Simulation summary

crystal, space group, system, experimental value, method, remark, average volume per atom [Å^3/atom]
CsRb2KH4, P4/mmm, -, -, HSE06 hybrid DFT, -, 28.0
hexagonal Hf4AuN2S, P-6m2, -, -, optB88-vdW, -, 15.2
tetragonal AlHf2Ti, P4/mmm, -, -, r2SCAN meta-GGA, -, 19.3
tetragonal In3P2Sb, I-4m2, at 2 GPa, -, PET-OMAD-S (machine-learned potential), -, 27.3
orthorhombic Ga2BP3, Imm2, -, -, DFT (PBEsol), -, 16.9
cubic strontium dioxide, Pa-3, -, SrO2 (I4/mmm): volume 13.76 Å³/atom (diffraction), r2SCAN meta-GGA, -, 16.0
hexagonal Mn3SnGe2, P6/mmm, -, -, HSE12s, doubtful: it relaxed to a cell whose proportions differ from the given one's by over 8%, 21.0
orthorhombic TaVNi6, Cmmm, +2% uniaxial strain along [100], -, DFT (PBEsol), -, 11.5